Calculated properties

ordered Hf0.5Zr0.5O2 [P21212] | r²SCAN | calculated band gap: 4.93 eV
Ca1 Ga2 O6 Pb1 [R-3], at 3 gigapascals | HSE06@PBE | calculated band gap: 3.77 eV
CuCrO2 [C2/m], -0.5% biaxial strain in the (001) plane | GGA-PBEsol | calculated band gap: 1.14 eV [experimental value: unstrained CuCrO2 (R-3m): band gap 3.2 eV]
demicheleite-(Br) (BiSBr) [Pnma], +2.4% uniaxial strain along [010] | HSE06@PBE | calculated band gap: 2.53 eV [experimental value: unstrained BiSBr (Pnma): band gap 1.95 eV (experimental value quoted from Springer Materials)]
Co2 Ni1 Pd1 [P21/m] | r²SCAN | calculated band gap: 0.00 eV
K2Te [Fm-3m] | LDA (VWN) | calculated band gap: 1.94 eV
ordered Mg0.5Zn0.5S0.75Se0.25 [P3m1], -0.8% biaxial strain parallel to (0001) | GLLB-SC | calculated band gap: 3.31 eV
silicon dicarbide [P-3m1] | GFN1-xTB (tight binding) | calculated band gap: 0.85 eV
SrSnN2 [P4/nmm], at 20 GPa | DFT-LDA | calculated band gap: 0.67 eV
titanium dioxide(B), -3% biaxial strain parallel to (001) | GFN1-xTB (tight binding) | calculated band gap: 2.12 eV [experimental value: TiO2 (TiO2 (B), C2/m): band gap 3.0 eV (n-type)]
Cu1 Rb5 Se3 [P-62m], +2% biaxial strain parallel to (11-20) | r²SCAN | calculated band gap: 0.57 eV
orthorhombic silicon disulfide, +0.8% biaxial strain parallel to (001) | r2SCAN+D4 | calculated band gap: 3.19 eV